C14H6Cl2CuN2O8 [P-1]; r2SCAN+rVV10; ΔHf -0.27 eV atom⁻¹
monoclinic Co1 Sc5 [C2/m, #12]; r2SCAN; ΔHf -0.06 eV atom⁻¹
monoclinic Cs1 Li1 S2 Sn1 [C2/m, #12]; r2SCAN+rVV10; ΔHf -1.14 eV atom⁻¹
monoclinic Ga3 Rh1 Zr2 [Cm, #8]; r2SCAN; ΔHf -0.72 eV atom⁻¹
tetragonal cerium antimonide [P4/mmm, #123]; r2SCAN+rVV10; ΔHf -1.10 eV atom⁻¹; vs measured: CeSb (Fm-3m): formation enthalpy = -253 kJ/mol (powder, 300 K, calorimetry)
tetragonal As1 Ca2 Pd4 Sn3 [P-4m2, #115]; r2SCAN; ΔHf -0.68 eV atom⁻¹
orthorhombic Au5 Ir1 Mg6 [Cmmm, #65]; r2SCAN; ΔHf -0.56 eV atom⁻¹
tetragonal Pd1 Rh3 Sn4 Sr2 [P-4m2, #115]; r2SCAN; ΔHf -0.68 eV atom⁻¹
monoclinic Rh3 S8 [P2_1/c, #14]; r2SCAN; ΔHf -0.50 eV atom⁻¹
hexagonal Al1 Ga1 Zr1 [P-6m2, #187]; r2SCAN; ΔHf -0.54 eV atom⁻¹
hexagonal Ni1 Pb3 Pr5 [P6_3/mcm, #193]; r2SCAN; ΔHf -0.64 eV atom⁻¹
hexagonal Co13 Pt3 [P-6m2, #187]; r2SCAN; ΔHf -0.05 eV atom⁻¹
tetragonal Ir5 Zn1 [P4/mmm, #123]; r2SCAN; ΔHf -0.04 eV atom⁻¹
cubic Cs2 I6 Se1 [Fm-3m, #225]; r2SCAN+rVV10; ΔHf -0.85 eV atom⁻¹
monoclinic Cr1 Mg2 N4 Ti1 [P2/m, #10]; r2SCAN; ΔHf -1.19 eV atom⁻¹
hexagonal In1 Mg1 Sr1 [P-62m, #189]; r2SCAN; ΔHf -0.39 eV atom⁻¹
monoclinic Fe3 Ga2 Mn1 [C2/c, #15]; r2SCAN; ΔHf -0.09 eV atom⁻¹
orthorhombic Mg5 Sn6 [Immm, #71]; r2SCAN; ΔHf -0.03 eV atom⁻¹
orthorhombic O6 Os1 Rb1 Sb1 [Imma, #74]; r2SCAN; ΔHf -1.46 eV atom⁻¹
monoclinic F1 K1 Mo2 O6 [C2/c, #15]; r2SCAN; ΔHf -2.27 eV atom⁻¹
HoNiC2 [Amm2]; r2SCAN; ΔHf -0.47 eV atom⁻¹
TlSc5S8 [C2/m]; r2SCAN; ΔHf -2.01 eV atom⁻¹
monoclinic Hg1 O6 Te1 Zn2 [C2/c, #15]; r2SCAN; ΔHf -1.14 eV atom⁻¹
monoclinic Ag2 In1 Sr2 [C2/c, #15]; r2SCAN; ΔHf -0.40 eV atom⁻¹